crystal	space group	case	expt.	theory	calculated band gap [eV]
Zn₂ZrTiSn₂O₁₀	Cm, No. 8	-	-	GW (G₀W₀@r2SCAN)	4.76
W₂Nb₂V₃CrC₆	Pm, No. 6	-	-	HSE06	0.00
Na₃Ag₂AuC₆	C2/m, No. 12	-	-	r2SCAN+rVV10	1.03
Sb₆Se₂Te₇	Cm, No. 8	-	-	HSEsol	0.35
Ba₃MnN₃	P6₃/m, No. 176	(0001) surface, 13.6 Å thick layer	-	optPBE-vdW	0.00
Ta₂WAu	Ama2, No. 40	-	-	optB88-vdW	0.00
CaPd4Ge2	P42/mnm	-	-	HSE06	0.00
Fe₅Al₆	Immm, No. 71	(001) surface, 5.9 Å thick layer	-	PBEsol	0.00
Pd₇Ag₆	R3̄m, No. 166	(101̄1) surface, 8.8 Å thick layer	-	HSE12s	0.00
Y₄N₂STe₂	C2/m, No. 12	(110) surface, 11.1 Å thick layer	-	HSE06	2.34
WMoRu₅Ir	Amm2, No. 38	-	-	r2SCAN	0.00
Ba₂SeTe	P4/mmm, No. 123	(110) surface, 13.5 Å thick layer	-	HSE06	2.56
BaCuSi	P4/nmm, No. 129	(100) surface, 8.3 Å thick layer	-	r2SCAN	0.00
CuZn₃Ga	Cmcm, No. 63	(010) surface, 11.5 Å thick layer	-	LDA	0.00
HfZr₂S₆	R3̄, No. 148	isolated sheet, thickness 1 layer	-	HSE06+D3	2.04
Zn₂Sn₂SiGeO₁₀	C2, No. 5	-	-	r2SCANh	3.83
La₅NS₄	R3̄m, No. 166	(010) surface, 7.9 Å thick layer	-	HSE06	0.00
AuCu	Pm-3m	(110) surface, 10.8 Å film	-	r2SCAN	0.00
Sc₄GaC₂Sb	P6̄m2, No. 187	(112̄0) surface, 5.0 Å thick layer	-	vdW-DF3-opt2	0.00
Ta	Fd3̄m, No. 227	-	Ta (phase not stated): band gap = 0 eV (a metal, no gap)	LDA (VWN)	0.00
CaZnGe	P6̄2m, No. 189	(101̄0) surface, 11.9 Å thick layer	-	PBEsol	0.00
zinc-blende BP	F4̄3m, No. 216	(110) surface, 19.2 Å thick layer	bulk BP (F-43m): band gap = 2.1 eV	HSE06	1.18
LiSrBi	P4/nmm, No. 129	-	-	HSE06	1.18
Ti₅Se₄	I4/m, No. 87	(101) surface, 9.7 Å thick layer	-	HSE06	0.00
Mg₂ZnHg₇S₆Se₄	C2, No. 5	-	-	revPBE0	1.71
NbMo₂S₂Se₄	Cm, No. 8	-	-	HSE12s	0.00
Ti₂PSe₂	R3̄m, No. 166	isolated sheet, 3-layer stack	-	HSE06+D3(BJ)	0.00
La6RuSn2	P-62m	(10-10) surface, 7.3 Å film	-	HSE06	0.00
TiO₂	-	slab cut parallel to the (001) plane, thickness t ≈ 7 Å	-	r2SCAN	1.90
LaTaO4	I41/a	-	-	HSEsol	6.26
Cr₈Ru₅	-	slab cut parallel to the (101̄1) plane, t ≈ 8 Å, outermost Cr atoms replaced with Mo	-	HISS	0.00
V₄MoIr₅	P4/mmm, No. 123	(110) surface, 3.9 Å thick layer	-	HSE06	0.00